| Crystal | Symmetry | System | Theory | Remark | Result | experimental value |
|---|---|---|---|---|---|---|
| BeTe₂Zn | P-4m2 | - | DFT-PBEsol | - | E_form -0.4 eV atom⁻¹ | - |
| CaGeTeSe | P2/m | - | hybrid DFT (HSE06) | doubtful: it includes the strain energy of another functional's geometry | mixing enthalpy with respect to R-3m CaGeTe₂ and R-3m CaGeSe₂ 43.84 meV atom⁻¹ | - |
| Ca3YAl8 | P3m1 | - | PET-OMat-S (machine-learned potential) | - | bulk modulus B_0 60 GPa | - |
| Ca₂O₄Si | C2/c | - | DFT-PBEsol | - | lowest optical-branch frequency at the BZ center (negative for an imaginary mode) 94.33 1/cm; relative permittivity ε_r (electronic contribution, averaged over directions) 3.121; zero-frequency electronic refractive index (directional average) 1.767 | Ca2O4Si (larnite): refractive index = 1.715 (at 589 nm, single tabulated value) |
| O₆Sc₂SnZn | R3 | - | RPA@r2SCAN | - | E_form -2.8 eV atom⁻¹ | - |
| Cd₇MgO₈ | P3m1 | - | DFT-PBEsol | without LO-TO splitting | top zone-centre optical mode 500 1/cm | - |
| SrInGaSnO6 | R3 | - | DFT (r2SCAN) | - | density ρ 6.420 g cm⁻³; mean nearest-neighbour (NN) spacing 2.056 angstrom; cell parameter a 5.435 angstrom; unit cell dimension c 14.77 angstrom; Ga-site bond length averaged over the 6 nearest neighbours 2.029 angstrom | - |
| ZrTiMo | I4mm | - | DFT (r2SCAN) | - | density ρ 7.071 g cm⁻³; mean nearest-neighbour (NN) spacing 2.752 angstrom; cell parameter a 3.308 angstrom; unit cell dimension c 10.09 angstrom; Ti-site bond length averaged over the 13 nearest neighbours 3.028 angstrom | - |
| Ag₃CrSe₄ | P-43m | - | PBEsol+SOC | - | total magnetic moment per atom 0.1 μB/atom | - |
| CsLaSSe | R3m | - | PET-OMat-S (machine-learned potential) | - | shear modulus (VRH average) 18.32 GPa; Hill-averaged Young's modulus 46.33 GPa; elastic constant C11 61.94 GPa; elastic constant C12 19.64 GPa; elastic constant C13 19.12 GPa; elastic constant C33 55.49 GPa | - |
| AsB₂N | R3m | - | GFN1-xTB (tight binding) | - | theoretical electronic band gap 0.0 eV | - |
| N₂Ta₃Ti | P3m1 | - | DFT (r2SCAN) | - | electrical resistivity at 300 K 22 μΩ·cm | - |
| Sr3InO | Pm-3m | +2% biaxial strain in the (001) plane | BEEF-vdW | - | V/N 30 Å^3/atom | - |
| beta-CCuNS | P6₃mc | - | hybrid DFT (HSE06) | - | theoretical electronic band gap 3.2 eV | band gap = 3.6 eV |
| CGaW₂ | P6₃/mmc | pressurized to 6 GPa | AM05 | - | V/N 13 Å^3/atom | - |
| Al₂RhRu | Fm-3m | - | r2SCAN+rVV10 | - | V/N 13 Å^3/atom | - |
| CuMo₄RuW₂ | Pmmm | - | PET-OMAD-S (machine-learned potential) | - | bulk modulus B_0 256 GPa | - |
| Mg2Zn2S3Se | Cmm2 | - | DD-r2SCANH+SOC | - | theoretical electronic band gap 4.1 eV | - |
| SSe₂TeZn₄ | I-42m | uniaxial strain ε = -1% along [001] | DFT-PBEsol | - | V/N 23 Å^3/atom | - |
| KLiCdTe2 | I-4m2 | - | DFT (r2SCAN) | - | V/N 32 Å^3/atom | - |
| CuGa2PSe2 | I-4m2 | - | PET-OMat-S (machine-learned potential) | - | shear modulus (VRH average) 33.76 GPa; Hill-averaged Young's modulus 86.33 GPa; elastic constant C11 117.3 GPa; elastic constant C12 28.50 GPa; elastic constant C13 49.50 GPa; elastic constant C33 95.17 GPa | - |
| As₂CuO₂Y₂Zn | P-4m2 | biaxial ε_∥ = +1.6%, (110) plane | DFT (LDA) | - | V/N 16 Å^3/atom | - |
| B19 MoRh | - | +2.4% [010] uniaxial strain, lateral dimensions fixed | DFT (r2SCAN) | - | electronic density of states near the Fermi level (within about 0.2 eV) 0.796 states/eV per atom; average Fermi velocity 5.025 10⁵ m/s; uniaxial stress (+ tensile, − compressive) 11.52 GPa | - |
| Cs4H3F | I4/mmm | - | hybrid DFT (HSE06) | without LO-TO splitting | top zone-centre optical mode 566 1/cm | - |
| BaCu₂ScSi₂ | P-3m1 | - | hybrid DFT (HSE06) | - | V/N 20 Å^3/atom | - |
| In₅P₄Sb | Imm2 | biaxial ε_∥ = -3.6%, (100) plane | DFT (r2SCAN) | - | cell parameter a 4.384 angstrom; lattice parameter b 20.58 angstrom; unit cell dimension c 5.805 angstrom; density ρ 5.196 g cm⁻³; mean nearest-neighbour (NN) spacing 2.533 angstrom; shortest center-to-vertex distance in the In coordination polyhedron 2.508 angstrom | - |
| Ca₂S₂Te₂Th | Cmmm | - | M05 | - | theoretical electronic band gap 2.2 eV | - |
| BaFGeSc | P4/nmm | biaxial ε_∥ = -1%, (110) plane | WC | - | strain energy E_s 1.455 meV atom⁻¹; average in-plane normal stress (+ tensile, − compressive) -0.851 GPa | - |
| Zr5TiSn2 | I4/mmm | +4.5% shear strain between [001] and [110] | HSE12s | - | theoretical electronic band gap 0.0 eV | - |
| GeSb₂Te₄ | R3m | - | optB88-vdW | - | V/N 33 Å^3/atom | - |
| CuLaSi | P6₃/mmc | -4.5% [11-20] uniaxial strain, lateral dimensions fixed | PET-OMat-S (machine-learned potential) | - | strain energy E_s 20.20 meV atom⁻¹; uniaxial stress (+ tensile, − compressive) -6.894 GPa | - |
| CsInSe2 | C2/c | - | PBEsol+D3(BJ) | - | V/N 33 Å^3/atom | - |